compound & symmetry & case & functional & remark & result & observed \\
\hline
Sr2TiTaO6 & #123 & -3% uniaxial strain along [100] & PBE+rVV10L & - & density of states within about 0.2 eV of the Fermi level 0.216 states/eV per atom & - \\
InB3P4 & #160 & - & PET-OMAD-S (machine-learned potential) & - & lowest optical phonon at the zone centre (negative if imaginary) 21.35 cm⁻¹ & - \\
WAl2 & #65 & - & PBEsol & - & bulk modulus 157 GPa & WAl2 (P6422): bulk modulus = 168 GPa (powder X-ray diffraction in a diamond-anvil cell to 31.5 GPa) \\
anatase (TiO2) & - & started as C2/c & PBEsol & - & static dielectric constant 48 & static permittivity = 31 (anatase) \\
beta-Si3N4 & - & +4.5% shear strain between [11-20] and [1-100] & PET-OMAD-S (machine-learned potential) & - & energy relative to the unstrained cell 6.954 meV/atom; shear stress 4.722 GPa & - \\
CoC2N2S2 & - & ultrathin sheet & LDA & - & magnetic moment 0.1 μB/atom & - \\
skutterudite LaOs4P12 & - & - & PBE & - & density of states within about 0.4 eV of the Fermi level 0.244 states/eV per atom & - \\
Cd2ZnS3 & Imm2 & at 6 GPa & PBE & - & lattice constant a 3.930 Å; lattice constant b 11.90 Å; lattice constant c 5.648 Å; density 4.859 g/cm³; mean distance to the nearest neighbour 2.364 Å; shortest distance from Zn to its first shell of neighbours 2.293 Å & - \\
Ta4CN3 & #221 & - & PBE & - & density of states within about 0.2 eV of the Fermi level 0.432 states/eV per atom & - \\
ordered AlP0.5As0.5 & #156 & +3.6% biaxial strain in the (0001) plane & GFN1-xTB (tight binding) & - & energy relative to the unstrained cell 23.56 meV/atom; mean in-plane stress, positive in tension 4.549 GPa & - \\
Ag3IBr2 & #164 & - & r2SCAN & - & volume 26 Å³/atom & - \\
Ag2Se & #225 & +2.4% biaxial strain in the (001) plane, other dimensions held & PBE & - & mean distance to the nearest neighbour 2.834 Å; shortest distance from Ag to its first shell of neighbours 2.834 Å; longest distance from Ag to its first shell of neighbours 2.834 Å & - \\
ordered W0.5Mo0.5S2 & #187 & +1% biaxial strain in the (0001) plane & GFN1-xTB (tight binding) & doubtful: it relaxed to a cell whose proportions differ from the given one's by over 8% & volume 18 Å³/atom & - \\
Ti3Sn3N8 & P-6 & - & PBE & - & elastic constant C33 259.3 GPa; elastic constant C44 34.10 GPa & - \\
Sr2ZrPbO6 & #225 & - & r2SCAN & - & lowest optical phonon at the zone centre (negative if imaginary) -186.8 cm⁻¹ & - \\
Cu2ScGaO4 & #164 & - & SevenNet-0 (machine-learned potential) & - & shear modulus (Hill average) 37.61 GPa; Young's modulus (Hill average) 103.3 GPa; elastic constant C11 178.6 GPa; elastic constant C12 82.15 GPa; elastic constant C13 97.85 GPa; elastic constant C33 393.4 GPa & - \\